* intermetallic TaRh<sub>2</sub>Al (P4/mmm, no. 123): PET-MAD-S 1.6 (machine-learned potential) elastic stiffness constant C<sub>44</sub> 94.10 GPa, ν<sub>H</sub> 0.306, v<sub>L</sub> (polycrystal) 5.238 km s⁻¹, polycrystalline shear wave velocity 2.771 km s⁻¹, θ<sub>D</sub> from elastic constants 378.1 K
* SrGeF (R-3m, no. 166): PBEsol polycrystalline shear wave velocity 2.739 km s⁻¹, θ<sub>D</sub> from elastic constants 330.6 K
* MgAl2Te4 (Ama2): PBEsol bulk modulus K 28 GPa
* SnPtS<sub>2</sub>Te<sub>2</sub> (Imm2, no. 44): PBEsol average volume per atom 25.6 Å^3/atom
* rubidium lithium hafnium fluoride (RbLiHfF<sub>6</sub>) (P312, no. 149), with the lattice vectors of RbLiTiF<sub>6</sub>: PBEsol bulk modulus K 38 GPa
* hafnium tin platinum selenide (HfSnPt<sub>2</sub>Se<sub>8</sub>) (P2/m, no. 10), +0.75% equibiaxial strain in (001): HSE06 theoretical bandgap energy 0.74 eV
* Sc4H11F (Cm): PET-MAD-S 1.6 (machine-learned potential) frequency of the lowest Γ-point optical mode (negative values denote imaginary frequencies) 133.4 cm^-1
* VO<sub>2</sub>(R), [110] axis strained uniaxially by -1.5%: r2SCAN lattice parameter a 4.505 Å, c 2.845 Å, density 4.771 g cm⁻³, mean nearest-neighbour (NN) spacing 1.905 Å, shortest center-to-vertex distance in the O coordination polyhedron 1.898 Å, longest O–X distance (X = first-shell neighbor) 1.927 Å [expt.: unstrained VO2 (C4 (rutile type), P42/mnm): density 4.65 g/cm³; unstrained VO2 (P42/mnm): a = 4.517, c = 2.872 Å (diffraction)]
* strontium tungsten titanium oxide (Sr<sub>2</sub>WTiO<sub>6</sub>) (C2/m, no. 12): r2SCAN enthalpy of formation -3.05 eV/atom
* CoCuSn2 (P-3m1): r2SCAN average volume per atom 17.6 Å^3/atom
* Cu<sub>3</sub>AgZn<sub>2</sub>Si<sub>2</sub>Se<sub>8</sub> (C2, no. 5): HSE06 theoretical bandgap energy 1.52 eV
* NiGaSe2 (Fdd2): BLYP electronic density of states near the Fermi level (within about 0.4 eV) 0.732 states/eV per atom
* SrMnO3 (R-3c): PBEsol (remark: not the ground state) net magnetization 0.60 μ_B/atom
* AgCu4NiSn2 (Pmm2), -3% uniaxial strain along [010]: r2SCAN longest Ag–X distance (X = first-shell neighbor) 2.993 Å, strain averaged over the two transverse directions 0.961 %
* HgZn<sub>2</sub>S<sub>2</sub>Se (R3m, no. 160): vdW-DF-cx (remark: doubtful: the gap is so narrow that the bands may be inverted) m<sub>e</sub>* 0.05 m₀
* cobalt gallium tin germanide (Co<sub>3</sub>Ga<sub>2</sub>SnGe) (C2/c, no. 15), nonmagnetic calculation: HSE06 electronic density of states near the Fermi level (within about 0.4 eV) 0.360 states/eV per atom
* intermetallic CaLaMg<sub>4</sub>Cu<sub>4</sub> (P-1, no. 2), with the lattice vectors of CaScMg<sub>4</sub>Cu<sub>4</sub>: r2SCAN electronic density of states near the Fermi level (within about 0.2 eV) 0.460 states/eV per atom
* Nb3Hf3GeSi2 (P-62m), on the lattice of Zr3Hf3GeSi2: PBEsol theoretical bandgap energy 0.00 eV
* LiYBr4 (P2/m), +2% uniaxial strain along [010], other dimensions held: rev-vdW-DF2 theoretical minimum direct band gap 2.973 eV
* NbGeO<sub>4</sub> (I-4, no. 82), with the lattice vectors of VGeO<sub>4</sub>: r²SCAN+D3(BJ)-ATM electronic density of states near the Fermi level (within about 0.2 eV) 0.512 states/eV per atom
* ZnSc<sub>2</sub>CSn (P4/mmm, no. 123): WC theoretical bandgap energy 0.00 eV
* La<sub>2</sub>CoNiCu<sub>2</sub>Si<sub>4</sub> (P4mm, no. 99), +3% (110) biaxial strain, out-of-plane dimension fixed: r2SCAN mean nearest-neighbour (NN) spacing 2.567 Å, shortest center-to-vertex distance in the Cu coordination polyhedron 2.495 Å, longest Cu–X distance (X = first-shell neighbor) 2.529 Å
* C<sub>12</sub>H<sub>14</sub>N<sub>2</sub>O<sub>2</sub>Te<sub>4</sub> (P2<sub>1</sub>/c, no. 14): rVV10 average volume per atom 12.7 Å^3/atom
* ordered LaCuAl0.5In0.5Ga2 (Pmm2), on the lattice of La2Au2AlInGa4: HSE06 electronic density of states near the Fermi level (within about 0.2 eV) 0.248 states/eV per atom
* intermetallic AuPd<sub>3</sub> (Cmmm, no. 65), pressure: 6 GPa: OFR2 electronic density of states near the Fermi level (within about 0.2 eV) 1.421 states/eV per atom, avg. Fermi velocity v<sub>F</sub> 2.838 10⁵ m/s
* rubidium lithium silver fluoride (RbLiAgF<sub>6</sub>) (P-31c, no. 163): PBEsol enthalpy of formation -1.81 eV/atom
* intermetallic ZrNi<sub>2</sub>In<sub>5</sub> (I4/mmm, no. 139), +1% equibiaxial strain in (001): r2SCAN lattice parameter a 4.385 Å, c 15.75 Å, density 8.582 g cm⁻³, mean nearest-neighbour (NN) spacing 2.740 Å, shortest center-to-vertex distance in the In coordination polyhedron 2.620 Å, longest In–X distance (X = first-shell neighbor) 3.212 Å
* ordered Nb<sub>2</sub>W<sub>2.5</sub>Mo<sub>0.5</sub> (P4/mmm, no. 123), [100] axis strained uniaxially by -0.8%: PET-OMat-S (machine-learned potential) E<sub>strained</sub> − E<sub>unstrained</sub> 0.890 meV per atom, stress along the uniaxial loading direction (positive for tension) -2.139 GPa
* KSeO4 (P-1), +1.5% uniaxial strain along [100]: HSE06+BSE E<sub>b</sub>^exc of the direct-exciton ground state 3.539 eV, optical gap (lowest bright exciton) 4.264 eV
* intermetallic Zr<sub>3</sub>Ir (Pm-3n, no. 223), with the lattice vectors of Nb<sub>3</sub>Ir: r2SCAN electronic density of states near the Fermi level (within about 0.2 eV) 0.977 states/eV per atom
* intermetallic GdCoPb<sub>5</sub> (P4/mmm, no. 123), +2% (001) biaxial strain, out-of-plane dimension fixed: HISS theoretical bandgap energy 0.00 eV
* intermetallic Hf<sub>3</sub>Nb<sub>3</sub>Pt<sub>2</sub> (Pmm2, no. 25), [010] axis strained uniaxially by -4.5%: PBEsol electronic density of states near the Fermi level (within about 0.2 eV) 0.634 states/eV per atom, E<sub>strained</sub> − E<sub>unstrained</sub> 38.79 meV per atom, stress along the uniaxial loading direction (positive for tension) -16.07 GPa